Formula & Space group & Case & Functional & Result & measured \\
\hline
CdMg₄S₄Se & I4̄m2, #119 & ε_biax = -3% in the (110) plane & DFT-PBEsol & static permittivity 7.2 & - \\
delafossite CuAlO2 & R-3m & +3% biaxial strain in the (10-10) plane & DFT (LDA) & volume 10.0 Å³ per atom & unstrained CuAlO2 (R-3m): volume = 10.04 Å³/atom (diffraction) \\
Ca₂PbTe₃ & P3̄m1, #164 & - & DFT-r2SCAN & lowest optical phonon at the zone centre (negative if imaginary) 47.16 cm⁻¹; mean lattice thermal conductivity at 300 K 1.702 W/(m K); lattice thermal conductivity across the c axis at 300 K 1.762 W/(m K); lattice thermal conductivity along the c axis at 300 K 1.582 W/(m K); mean lattice thermal conductivity at 300 K with a single isotope of each element 1.720 W/(m K) & - \\
tetragonal strontium hafnium oxide & - & (001) in-plane biaxial strain of +3%, no out-of-plane cell relaxation & DFT-HSE06 & theoretical smallest direct gap 5.553 eV & SrHfO3 (Pnma): band gap = 6.1 eV (film, spectroscopic ellipsometry) \\